First-principles data

Q: What does r2SCAN meta-GGA give for the point defect Hf(Nb) in tetragonal TiNbSn4 (space group I4/mcm, #140) (1/4 substitution)?
A: The average DOS within approximately ±0.4 eV of the Fermi level is 0.631 states/eV per atom.

Q: What does HSE06 hybrid DFT give for the tetragonal TiRh5Ga4(1 1 0) surface (space group P4/mmm, #123) (4.2 Å thin film)?
A: The average DOS within approximately ±0.2 eV of the Fermi level is 0.461 states/eV per atom.

Task: estimate the HSE06 hybrid DFT result for the point defect Ge(Sn) (site 1 of 3) in orthorhombic La2Pd3ZnSn4 (space group C222, #21) (1/12 substitution).
Answer: substitutional energy 0.19 eV

Task: estimate the r2SCAN+rVV10 result for the tetragonal Ga2Sn2Bi(1 0 1) surface (space group I4/mmm, #139) (7.5 Å thin film) (remark: doubtful).
Answer: work function Φ 4.04 eV

Task: estimate the HSE06 hybrid DFT result for a neutral Ta vacancy in K3ScTa2O9 (space group P-3m1) (30-atom cell).
Answer: average DOS within approximately ±0.4 eV of the Fermi level 0.355 states/eV per atom

Q: What does r2SCAN meta-GGA give for monoclinic Cd3ZnHg2O6 (space group C2/m, #12)?
A: The electron band mass is 0.59 mₑ.

Q: What does HSE06 hybrid DFT give for monoclinic Sr2CaV2O8 (space group Cm, #8)?
A: The mean nearest-neighbour (NN) distance of calcium for a coordination number of 6 is 2.496 Å and the mean nearest-neighbour (NN) distance of strontium for a coordination number of 6 is 2.604 Å.

Q: What does DFT-LDA give for the orthorhombic BaCaZnBi2(1 0 0) surface (space group Cmc21, #36) (4.8 Å thin film)?
A: The CBM depth below vacuum is 1.92 eV.

Task: estimate the N12 result for the point defect Sb(Ni) in rutile NiF2 (space group P42/mnm, #136) (1/8 substitution) (remark: doubtful: it includes the strain energy of another functional's geometry).
Answer: substitutional energy -0.14 eV

Q: What does HSE03 give for tetragonal MoCoRhCu (space group I-4m2, #119)?
A: The average DOS within approximately ±0.4 eV of the Fermi level is 0.462 states/eV per atom, the shear modulus (VRH average) is 101.9 GPa, the VRH Young's modulus is 270.1 GPa, the mixing enthalpy with respect to I4/mmm MoRh2Cu and I4/mmm MoCo2Cu is 13.33 meV atom⁻¹, the Poisson's ratio (Voigt–Reuss–Hill average) is 0.325 and the longitudinal acoustic velocity (polycrystalline average) is 6.091 km/s.

Q: What does HSE06 hybrid DFT give for the hexagonal CoPt5(10-10) surface (space group P-62m, #189) (12.3 Å thin film)?
A: The calculated bandgap is 0.00 eV.

Task: estimate the SevenNet-l3i5+D3(BJ) (machine-learned potential) result for monoclinic Sn2PtS6 (space group C2/m, #12).
Answer: atomic volume 20.7 A^3/atom

Task: estimate the SevenNet-l3i5 (machine-learned potential) result for monoclinic WNi5PtCu5 (space group Cm, #8).
Answer: transverse wave speed c_T in a polycrystalline solid 2.258 km/s and θ_D from elastic constants 329.6 K

Experiment gives USb2 (P4/nmm) an ordered moment of 1.88 μB (for U).
Task: estimate the BEEF-vdW result for tetragonal USb2 (space group P4/nmm, #129).
Answer: average DOS within approximately ±0.4 eV of the Fermi level 1.949 states/eV per atom and largest single-site spin moment (m_max) 2.018 Bohr magnetons

Task: estimate the DFT (PBEsol) result for the tetragonal U2Ni2In(1 0 0) surface (space group P4/mbm, #127) (7.4 Å thin film).
Answer: net magnetization 0.69 Bohr magnetons per atom

Q: What does DFT-LDA give for a nanosheet of orthorhombic GeAs2 (space group Pbam, #55) (2L)?
A: The ionisation energy is 5.08 eV.